mTASK gives ordered Al₀.₂₅Ga₀.₇₅P₀.₅As₀.₅ (P3m1) (at 4 GPa) a theoretical band gap of 2.0 eV.

HSE06 gives Cu₂GeS₃ (Imm2) (+2.4% uniaxial strain along [001]) a theoretical band gap of 0.8 eV. Measurements on unstrained Cu2GeS3 (Cc) find a band gap of 1.65 eV (powder, 295 K, quantum-efficiency edge).

HSE06 predicts that LaYO4 (P1) has a theoretical band gap of 4.4 eV.

HSE06 gives ordered Cd₀.₅Zn₀.₅Se₀.₅Te₀.₅ (I2₁2₁2₁) (at 6 GPa) a theoretical band gap of 1.8 eV.